GGA-PBE predicts that orthorhombic PtSi (Pnma) has an a-axis lattice constant of 5.661 Å, a unit-cell parameter b of 3.625 Å and a unit-cell parameter c of 5.998 Å. In experiments on it, a = 5.577 Å (diffraction, on the paper's own axes).

r2SCAN+rVV10 gives monoclinic Sn3Ge5S4Se4 (Pm) an a-axis lattice constant of 8.984 Å, a unit-cell parameter b of 3.832 Å, a unit-cell parameter c of 11.01 Å, a theoretical density of 5.096 g/cm³, an avg. NN distance rNN of 2.502 Å and a β (conventional cell) of 90.28 degrees.

GGA-PBEsol gives rhombohedral Ge3Si11 (R3m) an a-axis lattice constant of 3.874 Å and a unit-cell parameter c of 66.34 Å.

r²SCAN predicts that a Si-for-Co substitution (Si_Co) in thiospinel CuCo2S4 (Si doping level: 25%) has an a-axis lattice constant of 9.487 Å, an average nearest-neighbor distance at the 6-coordinate dopant site of 2.289 Å and an atomic volume change ΔΩ/Ω0 of 2.006 %.